First-principles data

Q: What does DFT (PBE) give for perite (PbBiO₂Cl) (biaxially strained by -3% in the (100) plane)?
A: The atomic volume is 20.0 A^3/atom.
In the lab, unstrained PbBiO2Cl (Cmcm) shows a volume of 19.49 Å³/atom (diffraction).

Task: estimate the MACE-MPA-0+D3(BJ) (machine-learned potential) result for gamma-Li3AsO4 (Pnma).
Answer: atomic volume 10.9 A^3/atom

Task: estimate the PBE+D3(BJ) result for ordered SnS₀.₅Se₁.₅ (P3m1, No. 156) (biaxially strained by -0.75% in the (0001) plane).
Answer: atomic volume 24.6 A^3/atom

Q: What does PET-OMat-S (machine-learned potential) give for PtPdSnSi (Pmc2₁, No. 26)?
A: The atomic volume is 17.9 A^3/atom.